Computed values

According to DD-RSH-CAM, Ba3In2P4 (C2/c) has a computed largest energy gap near the Fermi level of 1.895 eV and a computed ε(lowest unoccupied) − ε(highest occupied) of 1.895 eV.
At the hybrid DFT (HSE06) level, Ni substituting for Ag in AgNCO (P21/m) (1 in 8) (remark: doubtful) shows a computed largest energy gap near the Fermi level of 3.099 eV.
According to revPBE0, Ga3AlSeTe5 (Cm) has a computed largest energy gap near the Fermi level of 1.895 eV and a computed ε(lowest unoccupied) − ε(highest occupied) of 1.895 eV.
According to DD-r2SCANH, Bi6TeO12 (R-3) has a computed largest energy gap near the Fermi level of 4.429 eV and a computed ε(lowest unoccupied) − ε(highest occupied) of 4.429 eV.
According to hybrid DFT (HSE06), HfGe2Si3N8 (C2/m) has a computed largest energy gap near the Fermi level of 2.551 eV and a computed ε(lowest unoccupied) − ε(highest occupied) of 2.551 eV.
At the DFT-PBEsol level, a N substitutional on O (N_O) (site 4 of 4) in Sn3GeO8 (Pmmm) (substitution level 1/16) shows a computed largest energy gap near the Fermi level of 0.442 eV and a computed ε(lowest unoccupied) − ε(highest occupied) of 0.442 eV.
According to r2SCAN+rVV10, a Na substitutional on Li (Na_Li) (site 1 of 2) in wurtz-kesterite Li2ZnSnS4 (substitution level 1/8) has a computed largest energy gap near the Fermi level of 2.704 eV and a computed ε(lowest unoccupied) − ε(highest occupied) of 2.704 eV. In the lab, undoped Li2ZnSnS4 (Pc) shows a band gap of 2.87 eV (powder, diffuse reflectance).
According to hybrid DFT (HSE06), neutral antisite Si on the C sublattice (Si_C) (next to 4 Si) in TiSi2C3 (P3m1) (54 atoms/cell) has a computed largest energy gap near the Fermi level of 1.218 eV and a computed ε(lowest unoccupied) − ε(highest occupied) of 1.218 eV.
According to hybrid DFT (HSE06), Cd3Zn5Te8 (Pmm2) has a computed largest energy gap near the Fermi level of 1.836 eV and a computed ε(lowest unoccupied) − ε(highest occupied) of 1.836 eV.
According to hybrid DFT (HSE06), RbMgSbBr6 (P312) has a computed largest energy gap near the Fermi level of 3.794 eV and a computed ε(lowest unoccupied) − ε(highest occupied) of 3.794 eV.
At the hybrid DFT (HSE06) level, a Tl substitutional on Zn (Tl_Zn) in ZnN6 (C2) (substitution level 1/4) (remark: doubtful: the cell isn't fully relaxed) shows a computed largest energy gap near the Fermi level of 2.986 eV, a computed ε(lowest unoccupied) − ε(highest occupied) of 0.863 eV, a net spin magnetic moment per cell of 1 μ_B and a maximum atom-resolved spin moment of 0.207 μ_B.
According to r2SCAN0, Si substituting for Al in YAlGeO5 (Pbam) (1 in 4) has a computed largest energy gap near the Fermi level of 4.758 eV, a computed ε(lowest unoccupied) − ε(highest occupied) of 1.267 eV, a net spin magnetic moment per cell of 1 μ_B and a maximum atom-resolved spin moment of 0.085 μ_B.
According to hybrid DFT (HSE06), Mg2Zn5Te7 (Imm2) has a computed largest energy gap near the Fermi level of 2.428 eV and a computed ε(lowest unoccupied) − ε(highest occupied) of 2.428 eV.
According to r2SCANh, a neutral Y-on-V antisite in scheelite-type YVO4 (I41/a) (24-atom cell) has a computed largest energy gap near the Fermi level of 1.676 eV, a computed ε(lowest unoccupied) − ε(highest occupied) of 1.455 eV, a net spin magnetic moment per cell of 2 μ_B and a maximum atom-resolved spin moment of 0.573 μ_B. As measured, undoped YVO4 (zircon, I41/amd) has a band gap of 3.8 eV (single crystal, optical absorption and reflectance).
According to hybrid DFT (HSE06), K substituting for Na in NaAgIn2Te4 (I-4) (1 in 4) has a computed largest energy gap near the Fermi level of 1.419 eV and a computed ε(lowest unoccupied) − ε(highest occupied) of 1.419 eV.
According to hybrid DFT (HSE06), an Ag substitutional on Cd (Ag_Cd) in rhombohedral UCdO4 (substitution level 1/4) (remark: doubtful) has a computed largest energy gap near the Fermi level of 1.833 eV.
According to ωB97X, Sr3Bi2S4Te2 (R-3m) has a computed largest energy gap near the Fermi level of 5.597 eV and a computed ε(lowest unoccupied) − ε(highest occupied) of 5.597 eV.
At the DD-RSH-CAM level, a neutral Mn interstitial in CaMnF6 (R-3) (32-atom cell) (remark: doubtful) shows a computed largest energy gap near the Fermi level of 3.558 eV.
According to LC-ωPBE, Sn substituting for Pb (site 1 of 3) in Pb6S2Se3Te (P-3m1) (1 in 24) (remark: doubtful: the cells may differ in a second way, such as a distortion that only some of them made, so their differences needn't come from the stated change) has a computed largest energy gap near the Fermi level of 4.711 eV and a computed ε(lowest unoccupied) − ε(highest occupied) of 4.711 eV.
At the DFT (r2SCAN) level, Cr substituting for V in Li3VOF5 (P1) (1 in 4) (remark: doubtful) shows a computed largest energy gap near the Fermi level of 1.290 eV and a computed ε(lowest unoccupied) − ε(highest occupied) of 0.631 eV.
According to HSEsol, AcCN2F (P21/m) has a computed largest energy gap near the Fermi level of 4.619 eV and a computed ε(lowest unoccupied) − ε(highest occupied) of 4.619 eV.
According to RS-DDH, a neutral Rb-on-Cs antisite in CsRbTe (P4/nmm) (24-atom cell) has a computed largest energy gap near the Fermi level of 3.578 eV and a computed ε(lowest unoccupied) − ε(highest occupied) of 3.578 eV.
According to DFT-PBEsol, Fr2NaTlCl6 (Fm-3m) (remark: doubtful) has a computed largest energy gap near the Fermi level of 2.609 eV.
According to hybrid DFT (HSE06), Rb substituting for Cs in Cs2SrCdAs2 (P-4m2) (1 in 8) has a computed largest energy gap near the Fermi level of 1.194 eV and a computed ε(lowest unoccupied) − ε(highest occupied) of 1.194 eV.
At the N12 level, a neutral S vacancy (site 2 of 2) in In7GaSe6S2 (P3m1) (48-atom cell) shows a computed largest energy gap near the Fermi level of 0.553 eV and a computed ε(lowest unoccupied) − ε(highest occupied) of 0.553 eV.
According to HSE12s, Sr2PtH4 (I4/mmm) has a computed largest energy gap near the Fermi level of 1.280 eV and a computed ε(lowest unoccupied) − ε(highest occupied) of 1.280 eV.
At the SG4 level, Y3CuGeSe7 (P6_3) shows a computed largest energy gap near the Fermi level of 1.086 eV and a computed ε(lowest unoccupied) − ε(highest occupied) of 1.086 eV.
At the RS-DDH level, kieserite-type H2NiSeO5 shows a computed largest energy gap near the Fermi level of 5.488 eV, a computed ε(lowest unoccupied) − ε(highest occupied) of 5.488 eV and a maximum atom-resolved spin moment of 1.750 μ_B.
According to hybrid DFT (HSE06), KH2CoPO5 (Pmn2_1) has a computed largest energy gap near the Fermi level of 4.542 eV, a computed ε(lowest unoccupied) − ε(highest occupied) of 4.542 eV and a maximum atom-resolved spin moment of 2.712 μ_B.
At the PBE0 level, In3Ga5Se4S4 (P1) shows a computed largest energy gap near the Fermi level of 2.016 eV and a computed ε(lowest unoccupied) − ε(highest occupied) of 2.016 eV.
At the DFT (LDA) level, an ultrathin sheet of MgSn3O4 shows a computed largest energy gap near the Fermi level of 2.183 eV and a computed ε(lowest unoccupied) − ε(highest occupied) of 2.183 eV.
At the GW (G0W0@r2SCAN) level, P substituting for Se in Rb2Cd2OSe2 (C2/m) (1 in 8) shows a computed largest energy gap near the Fermi level of 0.999 eV.